Compound; Space group; System; Theory; Remark; Result; expt.
Bi2PbSrCs2; No. 115; -; r²SCAN; -; lowest optical phonon at the zone centre (negative if imaginary) 20.09 cm⁻¹; -
NiIr2Ba; No. 166; -; r²SCAN; -; "density of states within about 0.2 eV of the Fermi level 0.795 states/eV per atom; mean Fermi velocity 1.323 10⁵ m/s"; -
PSI; No. 156; -; r²SCAN0; -; calculated smallest direct gap 2.522 eV; -
Au3Pt; No. 187; -; optPBE-vdW; -; "resistivity times mean free path, ρλ (in the basal plane) 8.140 10⁻¹⁶ Ω m²; resistivity times mean free path, ρλ (along c) 13.36 10⁻¹⁶ Ω m²"; -
SrRa3Se4; No. 65; in the unit cell of Ra3SrS4; TASK; -; calculated smallest direct gap 3.390 eV; -
Al3ScB8; No. 191; -; r²SCAN; -; bulk modulus 200 GPa; -
V4Ta2N3; No. 12; -; vdW-DF3-opt1; -; density of states within about 0.4 eV of the Fermi level 0.594 states/eV per atom; -
Al3InSbAs3; No. 156; -; HSE; -; calculated band gap 1.07 eV; -
Ru4NiAu; P4/mmm; -; GGA-PBEsol; -; volume 13.6 Å³/atom; -
In3Al2AsSb4; R3m; -; SevenNet-l3i5 (machine-learned potential); -; lowest optical phonon at the zone centre (negative if imaginary) 23.21 cm⁻¹; -
RbPbTlBr6; P312; +1.5% biaxial strain in the (11-20) plane; HSE; -; calculated smallest direct gap 2.472 eV; -
SrPbCu2O2S2; P3m1; -; HSE; -; density of states within about 0.2 eV of the Fermi level 0.523 states/eV per atom; -
Zn2Cd2S3Se; No. 35; -; r²SCAN; -; "lowest optical phonon at the zone centre (negative if imaginary) 53.45 cm⁻¹; mean electronic relative permittivity 5.750; long-wavelength refractive index (mean over directions) 2.398"; -
CrB-type nickel monoboride; -; shear strain of +3% between the [010] and [100] directions; HSE; -; "density of states within about 0.2 eV of the Fermi level 0.191 states/eV per atom; mean Fermi velocity 6.690 10⁵ m/s; energy relative to the unstrained cell 3.234 meV/atom; shear stress 4.367 GPa"; -
Hg3BeTeS3; No. 160; -; r²SCAN; -; calculated band gap 0.70 eV; -
Cs2PuCl6; P-3m1; +1.6% biaxial strain in the (11-20) plane; PBE0; -; net moment 0.44 μB/atom; -
Ni3AuSn2; P-3m1; -; GGA-PBEsol; -; bulk modulus 158 GPa; -
Ga2NSb; No. 26; uniaxial [100] strain of +1.2%; GGA-PBEsol; -; volume 18.6 Å³/atom; -
Bi2Zn2Sr; No. 164; -; HSE12s; -; "density of states within about 0.2 eV of the Fermi level 0.038 states/eV per atom; shear modulus (Hill average) 15.91 GPa; Young's modulus (Hill average) 42.10 GPa; Poisson's ratio (Hill average) 0.323; longitudinal speed of sound in a polycrystal 2.918 km/s; transverse speed of sound in a polycrystal 1.492 km/s"; -
HfMoSi2C4; P3m1; -; PET-OMat-S (machine-learned potential); -; "elastic constant C44 28.15 GPa; Poisson's ratio (Hill average) 0.347"; -
BaAgIn2; R3m; -; HSE; -; lowest optical phonon at the zone centre (negative if imaginary) 54.93 cm⁻¹; -
AgHg2InSe4; I-42m; -; r²SCAN; -; lowest optical phonon at the zone centre (negative if imaginary) 20.19 cm⁻¹; -
Zn3Au2Sc3; No. 189; -; PET-OMAD-S (machine-learned potential); without LO-TO splitting; top optical phonon 270 cm-1; -
SiSn; P-6m2; at 3 GPa; B1WC; -; calculated smallest direct gap 0.951 eV; -
AlTaTiC; No. 186; -; HSE; -; volume 13.9 Å³/atom; -
Zn2HgCd2S5; No. 160; -; GGA-PBEsol; doubtful; static permittivity 11.3; -
AlY3N4; No. 160; in the unit cell of In3AlN4; optPBE-vdW; -; calculated band gap 1.81 eV; -
Cu2O; Pn-3m; -3% uniaxial strain along [110]; MS0; -; volume 12.9 Å³/atom; unstrained Cu2O (Pn-3m): volume = 12.96 Å³/atom (diffraction)
Ir2VTaO8; No. 71; biaxially strained by +1% in the (001) plane; HISS; -; net moment 0.00 μB/atom; -
HgCu2GeS3Te; No. 8; -; HSE; -; mean electron mass 0.13 m_e; -
CuAg; No. 166; in the unit cell of PtCu; GGA-PBEsol; -; "resistivity times mean free path, ρλ (in the basal plane) 7.262 10⁻¹⁶ Ω m²; resistivity times mean free path, ρλ (along c) 7.622 10⁻¹⁶ Ω m²"; -
ordered InP0.5As0.5; No. 122; -; GGA-PBEsol; -; volume 26.7 Å³/atom; -